First-principles data

SevenNet-0 (machine-learned potential) gives Ru4SiGe in Pmn21 (remark: without LO-TO splitting) a highest zone-center phonon frequency of 289 cm⁻¹.
MACE-MPA-0 (machine-learned potential) predicts that Ti2MnFePt2Al2 in P-4m2 (remark: without LO-TO splitting) has a highest zone-center phonon frequency of 308 cm⁻¹.
PET-OMat-S (machine-learned potential) gives TiV3C2N2 in P-6m2 (remark: without LO-TO splitting) a highest zone-center phonon frequency of 703 cm⁻¹.
MACE-MPA-0 (machine-learned potential) predicts that PbCu2O3 in Cmmm (remark: without LO-TO splitting) has a highest zone-center phonon frequency of 501 cm⁻¹.
rev-vdW-DF2 gives In6Se5S in P3m1 (remark: without LO-TO splitting) a highest zone-center phonon frequency of 252 cm⁻¹.
MACE-MPA-0 (machine-learned potential) gives HfSiGe2O8 in C2/m (remark: without LO-TO splitting) a highest zone-center phonon frequency of 812 cm⁻¹.
MACE-MPA-0 (machine-learned potential) predicts that Al2CO in R-3m (remark: without LO-TO splitting) has a highest zone-center phonon frequency of 673 cm⁻¹.
MACE-MPA-0 (machine-learned potential) gives Ti2Ta2Cr2C3 in C2/m (remark: without LO-TO splitting) a highest zone-center phonon frequency of 629 cm⁻¹.
SevenNet-0 (machine-learned potential) predicts that EuMgBi2 in I4/mmm (remark: without LO-TO splitting) has a highest zone-center phonon frequency of 196 cm⁻¹.
PET-MAD-S 1.6 (machine-learned potential) predicts that Ba2SH2 in I4/mmm (remark: without LO-TO splitting) has a highest zone-center phonon frequency of 902 cm⁻¹.
PET-OMat-S (machine-learned potential) gives U2Rh2Ga in P4/mbm (remark: without LO-TO splitting) a highest zone-center phonon frequency of 168 cm⁻¹.
HSE06+D3 predicts that CTe2 in Pbcn (at 0.5 GPa) (remark: without LO-TO splitting) has a highest zone-center phonon frequency of 1144 cm⁻¹.
rVV10 predicts that TaTi2S2Se4 in Cm (remark: without LO-TO splitting) has a highest zone-center phonon frequency of 334 cm⁻¹.
PBEsol gives PdNi3 in I4/mmm (remark: without LO-TO splitting) a highest zone-center phonon frequency of 277 cm⁻¹.
SevenNet-0 (machine-learned potential) gives Ta7Ni in Pm-3 (remark: without LO-TO splitting) a highest zone-center phonon frequency of 191 cm⁻¹.
PET-MAD-S 1.6+D3(BJ) (machine-learned potential) predicts that C6H3I3 in P212121 (under 4.5 GPa pressure) (remark: without LO-TO splitting) has a highest zone-center phonon frequency of 3235 cm⁻¹.
PET-OMat-S (machine-learned potential) gives Na4Cu2PSb in Amm2 (remark: without LO-TO splitting) a highest zone-center phonon frequency of 347 cm⁻¹.
HSE06 predicts that Ta2AgCo3Ni2 in Cmmm (remark: without LO-TO splitting) has a highest zone-center phonon frequency of 277 cm⁻¹.
AM05 predicts that galena (PbS) in Fm-3m ((110)-plane biaxial strain: -0.5%) (remark: without LO-TO splitting) has a highest zone-center phonon frequency of 90 cm⁻¹. As measured, unstrained PbS (Fm-3m) has a highest zone-centre phonon of 65 cm⁻¹ (at 300 K).
PET-OMat-S (machine-learned potential) gives MnFe2PtCo2 in Cmmm (remark: without LO-TO splitting) a highest zone-center phonon frequency of 278 cm⁻¹.
rVV10 gives CS2 in P42/mnm ((001)-plane biaxial strain: +1.5%) (remark: without LO-TO splitting) a highest zone-center phonon frequency of 1480 cm⁻¹. When unstrained CS2 (Cmce) is measured, the highest zone-centre phonon is 1530 cm⁻¹ (ATR infrared).
PET-OMAD-S (machine-learned potential) predicts that Li3AgSc4Se8 in P-3m1 (remark: without LO-TO splitting) has a highest zone-center phonon frequency of 352 cm⁻¹.
MACE-MPA-0+D3(BJ) (machine-learned potential) predicts that ScAuP2Se6 in P-31c (remark: without LO-TO splitting) has a highest zone-center phonon frequency of 436 cm⁻¹.
PBEsol gives HfSn2GeO8 in Cmmm (remark: without LO-TO splitting) a highest zone-center phonon frequency of 778 cm⁻¹.
PET-OMat-S (machine-learned potential) gives Sn5Se2Te3 in Immm (remark: without LO-TO splitting) a highest zone-center phonon frequency of 130 cm⁻¹.
vdW-DF-cx gives Na2PdCl6 in R-3 (remark: without LO-TO splitting) a highest zone-center phonon frequency of 335 cm⁻¹.
SevenNet-l3i5+D3(BJ) (machine-learned potential) predicts that C4H3OsO4P in Cc (remark: doubtful: it relaxed to a cell whose proportions differ from the given one's by over 8%; without LO-TO splitting) has a highest zone-center phonon frequency of 2373 cm⁻¹.
MACE-MPA-0 (machine-learned potential) gives Zr2VNiGe2 in P-4m2 (remark: without LO-TO splitting) a highest zone-center phonon frequency of 285 cm⁻¹.
PBEsol predicts that CaLiSb2 in I4/mmm (remark: without LO-TO splitting) has a highest zone-center phonon frequency of 367 cm⁻¹.
PET-OMAD-S (machine-learned potential) predicts that ScHf2N3 in P-3m1 (remark: without LO-TO splitting) has a highest zone-center phonon frequency of 559 cm⁻¹.
PET-OMat-S (machine-learned potential) predicts that MnRh5Ni2 in I4/mmm (remark: without LO-TO splitting) has a highest zone-center phonon frequency of 243 cm⁻¹.
optB88-vdW gives KCaBi in P4/nmm (remark: without LO-TO splitting) a highest zone-center phonon frequency of 188 cm⁻¹.